## ordered InTe0.5Se0.5 in R3m
PET-OMat-S (machine-learned potential) results
elastic stiffness coefficient c44: 13.94 GPa
highest Γ-point phonon frequency of the simulation cell: 139.7 cm-1
Poisson's ratio (Voigt–Reuss–Hill average): 0.328
polycrystalline longitudinal sound velocity: 2.939 km s⁻¹
polycrystalline transverse sound velocity: 1.488 km s⁻¹
θ_D from the mean sound velocity: 160.9 K

## CuInSe2 in P-4m2
r²SCAN results
elastic stiffness coefficient c44: 32.21 GPa
Poisson's ratio (Voigt–Reuss–Hill average): 0.333
polycrystalline longitudinal sound velocity: 4.045 km s⁻¹
polycrystalline transverse sound velocity: 2.026 km s⁻¹
θ_D from the mean sound velocity: 232.7 K
experimental value: CuInSe2 (I-42d): Poisson's ratio 0.35 (polycrystal, 295 K, from pulse-echo speeds of sound), transverse speed of sound 1.982 km/s (polycrystal, 295 K, ultrasonic pulse-echo), Debye temperature 222 K (calorimetric, low-temperature heat capacity); CuInSe2 (diamond-like, I-42d): longitudinal speed of sound 3.77 km/s (literature experiment)

## ScCu2Al3 in P6/mmm
PET-OMAD-S (machine-learned potential) results
elastic stiffness coefficient c44: 70.25 GPa
Poisson's ratio (Voigt–Reuss–Hill average): 0.223
polycrystalline longitudinal sound velocity: 6.576 km s⁻¹
polycrystalline transverse sound velocity: 3.927 km s⁻¹
θ_D from the mean sound velocity: 519.3 K

## CsPbP in R3m
PET-OMAD-S (machine-learned potential) results
elastic stiffness coefficient c44: 13.83 GPa
highest Γ-point phonon frequency of the simulation cell: 250.0 cm-1
Poisson's ratio (Voigt–Reuss–Hill average): 0.238
polycrystalline longitudinal sound velocity: 2.528 km s⁻¹
polycrystalline transverse sound velocity: 1.483 km s⁻¹
θ_D from the mean sound velocity: 150.6 K

## Ti4Fe3Ir in P4/mmm
PBEsol results
elastic stiffness coefficient c44: 75.10 GPa
Poisson's ratio (Voigt–Reuss–Hill average): 0.328
polycrystalline longitudinal sound velocity: 6.076 km s⁻¹
polycrystalline transverse sound velocity: 3.072 km s⁻¹
θ_D from the mean sound velocity: 436.2 K

## MnCo2Al4 in P4/mmm
PET-OMat-S (machine-learned potential) results
remark: not the ground state
elastic stiffness coefficient c44: 93.72 GPa
highest Γ-point phonon frequency of the simulation cell: 400.0 cm-1
Poisson's ratio (Voigt–Reuss–Hill average): 0.261
polycrystalline longitudinal sound velocity: 7.016 km s⁻¹
polycrystalline transverse sound velocity: 3.987 km s⁻¹
θ_D from the mean sound velocity: 556.8 K

## Ca2MgH6 in P-3m1
PET-OMat-S (machine-learned potential) results
elastic stiffness coefficient c44: 42.49 GPa
highest Γ-point phonon frequency of the simulation cell: 1350 cm-1
Poisson's ratio (Voigt–Reuss–Hill average): 0.202
polycrystalline longitudinal sound velocity: 7.200 km s⁻¹
polycrystalline transverse sound velocity: 4.402 km s⁻¹
θ_D from the mean sound velocity: 661.7 K

## Ti2Ru3BiSb in R3m, 1 + 1 superlattice
MACE-MPA-0 (machine-learned potential) results
elastic stiffness coefficient c44: 68.82 GPa
highest Γ-point phonon frequency of the simulation cell: 252.2 cm-1
Poisson's ratio (Voigt–Reuss–Hill average): 0.330
polycrystalline longitudinal sound velocity: 5.439 km s⁻¹
polycrystalline transverse sound velocity: 2.739 km s⁻¹
θ_D from the mean sound velocity: 353.8 K

## AgCu in R-3m
PET-OMat-S (machine-learned potential) results
elastic stiffness coefficient c44: 28.51 GPa
highest Γ-point phonon frequency of the simulation cell: 204.2 cm-1
Poisson's ratio (Voigt–Reuss–Hill average): 0.377
polycrystalline longitudinal sound velocity: 3.898 km s⁻¹
polycrystalline transverse sound velocity: 1.731 km s⁻¹
θ_D from the mean sound velocity: 235.9 K

## Ta4CuGa in I422
MACE-MPA-0 (machine-learned potential) results
elastic stiffness coefficient c44: 68.45 GPa
Poisson's ratio (Voigt–Reuss–Hill average): 0.359
polycrystalline longitudinal sound velocity: 4.253 km s⁻¹
polycrystalline transverse sound velocity: 1.993 km s⁻¹
θ_D from the mean sound velocity: 262.3 K

## ZrPdGa in P6_3/mmc
PET-OMAD-S (machine-learned potential) results
elastic stiffness coefficient c44: 37.85 GPa
Poisson's ratio (Voigt–Reuss–Hill average): 0.335
polycrystalline longitudinal sound velocity: 4.661 km s⁻¹
polycrystalline transverse sound velocity: 2.322 km s⁻¹
θ_D from the mean sound velocity: 304.2 K

## Cs2Al2BiAsH2 in P3m1, 1 + 1 superlattice
LDA results
elastic stiffness coefficient c44: 21.93 GPa
Poisson's ratio (Voigt–Reuss–Hill average): 0.254
polycrystalline longitudinal sound velocity: 3.478 km s⁻¹
polycrystalline transverse sound velocity: 1.998 km s⁻¹
θ_D from the mean sound velocity: 224.2 K

## Cs2MoI6 in P-3m1
PET-OMat-S (machine-learned potential) results
elastic stiffness coefficient c44: 1.11 GPa
highest Γ-point phonon frequency of the simulation cell: 174.9 cm-1
Poisson's ratio (Voigt–Reuss–Hill average): 0.311

## HfCoPdIn in P4/nmm
PET-OMat-S (machine-learned potential) results
elastic stiffness coefficient c44: 78.16 GPa
Poisson's ratio (Voigt–Reuss–Hill average): 0.361
polycrystalline longitudinal sound velocity: 4.222 km s⁻¹
polycrystalline transverse sound velocity: 1.967 km s⁻¹
θ_D from the mean sound velocity: 258.6 K

## Ag2AlFeS4 in I-4
SevenNet-l3i5 (machine-learned potential) results
elastic stiffness coefficient c44: 18.93 GPa
highest Γ-point phonon frequency of the simulation cell: 378.0 cm-1
Poisson's ratio (Voigt–Reuss–Hill average): 0.372
polycrystalline longitudinal sound velocity: 4.335 km s⁻¹
polycrystalline transverse sound velocity: 1.956 km s⁻¹
θ_D from the mean sound velocity: 234.9 K

## BaSr2Mg in P4mm
MACE-MPA-0 (machine-learned potential) results
elastic stiffness coefficient c44: 12.52 GPa
highest Γ-point phonon frequency of the simulation cell: 150.8 cm-1
Poisson's ratio (Voigt–Reuss–Hill average): 0.232
polycrystalline longitudinal sound velocity: 3.051 km s⁻¹
polycrystalline transverse sound velocity: 1.802 km s⁻¹
θ_D from the mean sound velocity: 163.7 K

## AgGaS2 in P-4m2
PBEsol results
elastic stiffness coefficient c44: 30.03 GPa
Poisson's ratio (Voigt–Reuss–Hill average): 0.357
polycrystalline longitudinal sound velocity: 4.628 km s⁻¹
polycrystalline transverse sound velocity: 2.180 km s⁻¹
θ_D from the mean sound velocity: 265.1 K
experimental value: AgGaS2 (I-42d): Poisson's ratio 0.37, Debye temperature 255 K (T -> 0 K)

## Ca4CdSnPb in R-3m, 2 + 2 superlattice
MACE-MPA-0 (machine-learned potential) results
elastic stiffness coefficient c44: 19.41 GPa
Poisson's ratio (Voigt–Reuss–Hill average): 0.231
polycrystalline longitudinal sound velocity: 3.605 km s⁻¹
polycrystalline transverse sound velocity: 2.133 km s⁻¹
θ_D from the mean sound velocity: 221.7 K

## ZrTaV2GeSi in P4mm, 1 + 1 superlattice
SevenNet-0 (machine-learned potential) results
elastic stiffness coefficient c44: 63.31 GPa
highest Γ-point phonon frequency of the simulation cell: 357.5 cm-1
Poisson's ratio (Voigt–Reuss–Hill average): 0.389

## YHf2C3 in P-3m1
PET-OMat-S (machine-learned potential) results
elastic stiffness coefficient c44: 131.1 GPa
highest Γ-point phonon frequency of the simulation cell: 586.6 cm-1
Poisson's ratio (Voigt–Reuss–Hill average): 0.233
polycrystalline longitudinal sound velocity: 5.992 km s⁻¹
polycrystalline transverse sound velocity: 3.535 km s⁻¹
θ_D from the mean sound velocity: 488.3 K

## Sc3C in R-3m
PET-OMat-S (machine-learned potential) results
elastic stiffness coefficient c44: 13.12 GPa
Poisson's ratio (Voigt–Reuss–Hill average): 0.298
polycrystalline longitudinal sound velocity: 5.850 km s⁻¹
polycrystalline transverse sound velocity: 3.139 km s⁻¹
θ_D from the mean sound velocity: 385.7 K

## Co3Pt in P4/mmm
MACE-MPA-0 (machine-learned potential) results
elastic stiffness coefficient c44: 133.5 GPa
highest Γ-point phonon frequency of the simulation cell: 225.2 cm-1
Poisson's ratio (Voigt–Reuss–Hill average): 0.289
polycrystalline longitudinal sound velocity: 5.384 km s⁻¹
polycrystalline transverse sound velocity: 2.931 km s⁻¹
θ_D from the mean sound velocity: 421.3 K

## rutile SnO2 in P42/mnm
r²SCAN results
elastic stiffness coefficient c44: 99.99 GPa
Poisson's ratio (Voigt–Reuss–Hill average): 0.295
polycrystalline longitudinal sound velocity: 7.032 km s⁻¹
polycrystalline transverse sound velocity: 3.793 km s⁻¹
θ_D from the mean sound velocity: 548.5 K
experimental value: C44 103.1 GPa (cassiterite (rutile structure), 298 K), Poisson's ratio 0.29 (single crystal, Voigt-Reuss-Hill average of ultrasonic elastic constants), longitudinal speed of sound 7.02 km/s (rutile), transverse speed of sound 3.4 km/s (cassiterite), Debye temperature 563 K (rutile)

## ordered SnPbS0.5Se0.5Te in R-3m, 4 + 4 superlattice
PET-MAD-S 1.6 (machine-learned potential) results
elastic stiffness coefficient c44: 36.73 GPa
Poisson's ratio (Voigt–Reuss–Hill average): 0.276
polycrystalline longitudinal sound velocity: 3.274 km s⁻¹
polycrystalline transverse sound velocity: 1.821 km s⁻¹
θ_D from the mean sound velocity: 193.5 K